Within rVV10, CrTaSe2Te2 (P-6m2) (remark: not the ground state) is found to have a volume of 25 Å³ per atom.
silver(I) nitrite (Imm2, no. 44) was studied in optB88-vdW, where its volume equals 13 Å³ per atom. In experiments on AgNO2 (Imm2), the volume is 14.10 Å³/atom (diffraction).
MgGa3 (Pm-3m, no. 221) was studied in SCAN, where its volume equals 17 Å³ per atom.
ordered W0.6Mo0.4 (Fmmm, no. 69) was studied in TPSS, where its volume equals 16 Å³ per atom.
Within Stillinger-Weber (force field), ordered CdS0.125Se0.875 (Pm, no. 6) is found to have a volume of 27 Å³ per atom.
Within PET-OMat-S (machine-learned potential), Ga2PCl (R-3m, no. 166) is found to have a volume of 21 Å³ per atom.
Within DFT (LDA), Mn2CoFe (P4/mmm, no. 123) is found to have a volume of 10 Å³ per atom.
Within PET-MAD-S 1.6 (machine-learned potential), filled skutterudite LaOs4P12 (Im-3, no. 204) is found to have a volume of 16 Å³ per atom.
Within DFT-PBEsol, xenotime-type scandium(III) phosphate (uniaxial strain ∥ [110]: -1.5%) is found to have a volume of 10 Å³ per atom. When unstrained ScPO4 (I41/amd) is measured, the volume is 10.43 Å³/atom (diffraction).
Ta2Se5 (Cmmm, no. 65) was studied in MACE-MPA-0 (machine-learned potential), where its volume equals 28 Å³ per atom.
Within DFT-r2SCAN, beryllium (P42/mnm, no. 136) is found to have a volume of 8 Å³ per atom. In the lab, Be (P63/mmc) shows a volume of 8.11 Å³/atom (diffraction).
CsLuC2O6 (C2/c, no. 15) was studied in DFT-PBEsol, where its volume equals 15 Å³ per atom.
HfCoVSi2 (I-4m2, no. 119) was studied in SevenNet-0 (machine-learned potential), where its volume equals 14 Å³ per atom.
Within PET-OMAD-S (machine-learned potential), K2AgInCl6 (Fm-3m, no. 225) is found to have a volume of 27 Å³ per atom.
Within DFT-r2SCAN, CdScAlTe4 (I-4, no. 82) is found to have a volume of 35 Å³ per atom.
Within PBE+D4, RbKBi2O4 (C2, no. 5) is found to have a volume of 21 Å³ per atom.